Computed values

compound & space group & case & method & remark & result & experiment \\
\hline
Ba$_2$BiIn & Amm2 & (0 1 0) face, thickness t = 5.3 Å & PW91 & - & work function 2.44 eV & - \\
Ni$_3$Pd & Pmmn & - & DFT-PBEsol & - & magnetic moment 0.58 μ_B/atom & Ni0.75Pd0.25 (alloy, Fm-3m): saturation moment per atom = 0.59 μB \\
NbRu2Al & P4/mmm & (110) surface, 8.8 Å film & DFT-PBE & - & E$_{surf}$ 2.21 J/m2 & - \\
GaInN$_2$ & - & slab cut parallel to the (010) plane, about 12 Å thick, orientation given in the ordered crystal's axes, with yttrium in place of the outermost indium & HSE06@PBE & - & ionization potential 3.78 eV & - \\
Ta2N & P-31m & - & DFT-PBEsol & - & lattice constant a 5.261 Å; unit-cell edge length c 4.917 Å; ρ$_{calc}$ 15.89 g/cm^3; average nearest-neighbor distance 2.137 Å; shortest nearest-neighbor distance 2.134 Å & a = 5.285, c = 4.919 Å; Ta2N (hexagonal): density = 15.8 g/cm³ \\
AsITi & P3m1 & atomically thin sheet, layer count 2 & DFT (LDA) & doubtful & ionization potential 5.61 eV & - \\
delafossite CuInO$_2$ & - & neutral V$_\text{O}$ defect, 28 atoms per supercell, pure elements as reference & PBE+D4 & doubtful: it includes the strain energy of another functional's geometry & ΔE$_f$ 3.36 eV & - \\
Cs$_2$CuF$_6$ & Fm$\bar{3}$m & Rb$_\text{Cs}$ defect, x_Rb = 25% & DFT-PBEsol & - & total spin moment m$_s$ of the cell 2 μB; largest on-site spin moment 0.464 μB & - \\
PbCl2-type ThS2 & Pnma & (001) surface, 8.6 Å film & PBE0 & - & ionization potential 7.74 eV & - \\
Ge$_2$Re & C2/m & (1 0 0) face, thickness t = 12.0 Å & DFT-PBEsol & - & E$_{surf}$ 1.83 J/m2 & - \\
AsGa$_3$InSb$_3$ & Amm2 & - & hybrid DFT (HSE06) & - & calculated E$_{LUMO}$ − E$_{HOMO}$ 0.024 eV & - \\
AlPt & - & slab cut parallel to the (001) plane, ~10 Å thick & DFT (r2SCAN) & - & near-Fermi-level density of states (DOS, window half-width ≈ 0.2 eV) 0.274 states/eV per atom & - \\
PdTe$_2$ & Pa$\bar{3}$ & - & DFT-PBEsol & - & lattice constant a 6.576 Å; ρ$_{calc}$ 8.448 g/cm^3; average nearest-neighbor distance 2.716 Å; shortest nearest-neighbor distance 2.716 Å & PdTe2 (Cd(OH)2 (C6) type, P-3m1): density = 8.3 g/cm³ (single crystal, X-ray density) \\
NiAs-type CrTe & P6$_3$/mmc & (11$\bar{2}$0) face, thickness t = 6.2 Å & DFT-PBEsol & doubtful: it includes the strain energy of another functional's geometry & E$_{surf}$ 0.72 J/m2 & - \\
CoFe$_3$Ni$_2$Sn$_6$ & Cmmm & - & DFT-PBE & - & magnetic moment 0.52 μ_B/atom & - \\
Al13Os4 & P-1 & - & DFT-PBE & - & near-Fermi-level density of states (DOS, window half-width ≈ 0.4 eV) 0.254 states/eV per atom & - \\
Al$_4$Li$_5$ & P$\bar{3}$m1 & Fe$_\text{Al}$ defect (next to 4 Al and 10 Li), substituted fraction x = 1/16 & PET-OMat-S (machine-learned potential) & - & substitution energy E$_{sub}$ 0.98 eV & - \\
CoCuSn$_2$ & P$\bar{3}$m1 & (10$\bar{1}$0) face, thickness t = 13.8 Å & DFT (r2SCAN) & doubtful: it includes the strain energy of another functional's geometry & E$_{surf}$ 1.18 J/m2 & - \\
Ge$_3$Sn & P1 & neutral V$_\text{Sn}$ defect (next to 1 Ge and 3 Sn), in the tin-rich limit, using a cell of 24 atoms & DFT (LDA) & doubtful: it includes the strain energy of another functional's geometry & ΔE$_f$ 1.42 eV & - \\
chalcopyrite CuGaS$_2$ & I$\bar{4}$2d & (1 1 0) face, thickness t = 11.3 Å & PET-OMat-S (machine-learned potential) & - & E$_{surf}$ 0.41 J/m2 & - \\
2H-S$_2$W & P6$_3$/mmc & atomically thin sheet, layer count 1 & PET-OMAD-S+D3(BJ) (machine-learned potential) & - & cleavage energy 0.91 J/m2 & - \\
Ge$_4$SiSn & P3m1 & (11$\bar{2}$0) face, 6.2 Å film with H-terminated surfaces & PET-OMat-S+D3(BJ) (machine-learned potential) & - & surface energy referenced to the bulk and molecular H$_2$ 0.337 J/m2 & - \\
orthorhombic PtSi & Pnma & (100) surface, 11.2 Å film & PET-OMat-S (machine-learned potential) & - & E$_{surf}$ 1.31 J/m2 & - \\
In6P4SbAs & C222 & - & DFT-PBEsol & - & v$_L$ (polycrystal) 4.332 km s⁻¹; shear sound speed (polycrystalline) 2.330 km s⁻¹; Θ$_D$ (elastic) 257.4 K & - \\
wurtzite CdSe & P6$_3$mc & (10$\bar{1}$0) face, thickness t = 3.7 Å & rSCAN & - & E$_{vac}$ − E$_{CBM}$ 3.73 eV & CdSe (P63mc): electron affinity = 4.95 eV (approximate value) \\
Si$_5$Sn$_3$ & Cmm2 & - & DFT (r2SCAN) & - & lattice constant a 8.216 Å; b 8.296 Å; unit-cell edge length c 5.894 Å & - \\
CuFeIr$_4$Se$_8$ & F$\bar{4}$3m & neutral V$_\text{Se}$ defect (next to 1 Cu and 3 Ir), 28 atoms per supercell, pure elements as reference & DFT-PBE & not the ground state & ΔE$_f$ 2.70 eV & - \\
GeN$_8$Si$_5$ & Pm & - & MACE-MPA-0 (machine-learned potential) & - & formation enthalpy -0.98 eV per atom & - \\
monoclinic GaTe & - & atomically thin sheet, layer count 2 & PBE+D3(BJ) & - & cleavage energy 0.55 J/m2 & - \\
FeB-type PtY & Pnma & (0 1 0) face, thickness t = 4.5 Å & PW91 & - & near-Fermi-level density of states (DOS, window half-width ≈ 0.2 eV) 0.604 states/eV per atom & - \\
Hg$_4$S$_3$Te & P$\bar{4}$3m & neutral V$_\text{Hg}$ defect, 32 atoms per supercell, pure elements as reference & DFT-PBEsol & - & ΔE$_f$ 1.79 eV & - \\
alpha-GeSe & Pnma & - & r²SCAN+rVV10 & - & volume per atom 23.7 A^3/atom & volume = 22.57 Å³/atom (diffraction) \\